First-principles data

With MACE-MPA-0 (machine-learned potential), we obtain for B7NP6 (R3m, No. 160) a C44 of 82.12 GPa, a Voigt-Reuss-Hill Poisson ratio ν_VRH of 0.285, a calculated Vickers hardness (empirical relation) of 12.56 GPa, a polycrystalline longitudinal sound velocity of 9.565 km s⁻¹, a transverse elastic wave velocity in the polycrystal of 5.247 km s⁻¹ and an elastic Debye temperature θ_D of 787.4 K. Calculations on Al2Cd3S5Se (R3, No. 146) with SevenNet-l3i5 (machine-learned potential) yield a C44 of 14.85 GPa, a Voigt-Reuss-Hill Poisson ratio ν_VRH of 0.316, a polycrystalline longitudinal sound velocity of 4.005 km s⁻¹, a transverse elastic wave velocity in the polycrystal of 2.077 km s⁻¹ and an elastic Debye temperature θ_D of 234.9 K. With PET-MAD-S 1.6+D3(BJ) (machine-learned potential), we obtain for BiSF (P63mc) (on the lattice of BiSeF) a C44 of 7.33 GPa, a Voigt-Reuss-Hill Poisson ratio ν_VRH of 0.243, a polycrystalline longitudinal sound velocity of 2.341 km s⁻¹, a transverse elastic wave velocity in the polycrystal of 1.363 km s⁻¹ and an elastic Debye temperature θ_D of 157.3 K. With PET-OMat-S (machine-learned potential), we obtain for Co4NiAl3 (P4mm) a C44 of 117.4 GPa and a Voigt-Reuss-Hill Poisson ratio ν_VRH of 0.352. With DFT-r2SCAN, we obtain for Al2As3Bi3Ga4 (P3m1, No. 156) (lattice parameters set to Ga4Al2As3Sb3 values) a C44 of 28.72 GPa, a Voigt-Reuss-Hill Poisson ratio ν_VRH of 0.285, a polycrystalline longitudinal sound velocity of 4.228 km s⁻¹, a transverse elastic wave velocity in the polycrystal of 2.319 km s⁻¹ and an elastic Debye temperature θ_D of 260.0 K. With MACE-MPA-0 (machine-learned potential), we obtain for PtTiGeSi (P4mm) a C44 of 63.92 GPa and a Voigt-Reuss-Hill Poisson ratio ν_VRH of 0.342. Calculations on N2PU2 (I4/mmm, No. 139) with DFT-PBEsol yield a C44 of -14.86 GPa. With rVV10, we obtain for As4STe2 (R-3m, No. 166) a C44 of 25.81 GPa and a Voigt-Reuss-Hill Poisson ratio ν_VRH of 0.252. Calculations on TiMoCu4Ag2 (P-4m2) with SevenNet-0 (machine-learned potential) yield a C44 of 36.00 GPa, a Voigt-Reuss-Hill Poisson ratio ν_VRH of 0.363, a polycrystalline longitudinal sound velocity of 4.408 km s⁻¹, a transverse elastic wave velocity in the polycrystal of 2.046 km s⁻¹ and an elastic Debye temperature θ_D of 281.2 K. Measurements on AlHfPd2 (cubic Heusler, Fm-3m) find a Debye temperature of 177 K (calorimetric, heat capacity). With PET-OMAD-S (machine-learned potential), we obtain for AlHfPd2 (P6_3/mmc, No. 194) a C44 of 45.32 GPa, a Voigt-Reuss-Hill Poisson ratio ν_VRH of 0.336, a polycrystalline longitudinal sound velocity of 4.646 km s⁻¹, a transverse elastic wave velocity in the polycrystal of 2.308 km s⁻¹ and an elastic Debye temperature θ_D of 302.7 K. Calculations on CGe2Pb3 (P-4m2, No. 115) with MACE-MPA-0 (machine-learned potential) yield a C44 of 21.96 GPa, a Voigt-Reuss-Hill Poisson ratio ν_VRH of 0.339, a polycrystalline longitudinal sound velocity of 2.899 km s⁻¹, a transverse elastic wave velocity in the polycrystal of 1.431 km s⁻¹ and an elastic Debye temperature θ_D of 159.4 K. With DFT-r2SCAN, we obtain for In2Ir (Fm-3m, No. 225) a C44 of 36.42 GPa, a Voigt-Reuss-Hill Poisson ratio ν_VRH of 0.367, a polycrystalline longitudinal sound velocity of 3.930 km s⁻¹, a transverse elastic wave velocity in the polycrystal of 1.804 km s⁻¹ and an elastic Debye temperature θ_D of 217.9 K. With PET-OMAD-S (machine-learned potential), we obtain for KS2Zr (R-3m, No. 166) a C44 of 40.08 GPa, a Voigt-Reuss-Hill Poisson ratio ν_VRH of 0.256, a polycrystalline longitudinal sound velocity of 5.391 km s⁻¹, a transverse elastic wave velocity in the polycrystal of 3.087 km s⁻¹ and an elastic Debye temperature θ_D of 366.2 K. Calculations on SSc2Te (R3m, No. 160) with PET-OMat-S (machine-learned potential) yield a C44 of 58.98 GPa, a Voigt-Reuss-Hill Poisson ratio ν_VRH of 0.249, a polycrystalline longitudinal sound velocity of 5.463 km s⁻¹, a transverse elastic wave velocity in the polycrystal of 3.159 km s⁻¹ and an elastic Debye temperature θ_D of 376.6 K. With PET-OMat-S (machine-learned potential), we obtain for Cs2CeBr6 (P-3m1) a C44 of 1.17 GPa and a Voigt-Reuss-Hill Poisson ratio ν_VRH of 0.326. With MACE-MPA-0+D3(BJ) (machine-learned potential), we obtain for O8PbZn7 (P3m1, No. 156) a C44 of 19.87 GPa, a Voigt-Reuss-Hill Poisson ratio ν_VRH of 0.400, a polycrystalline longitudinal sound velocity of 4.753 km s⁻¹, a transverse elastic wave velocity in the polycrystal of 1.943 km s⁻¹ and an elastic Debye temperature θ_D of 278.1 K.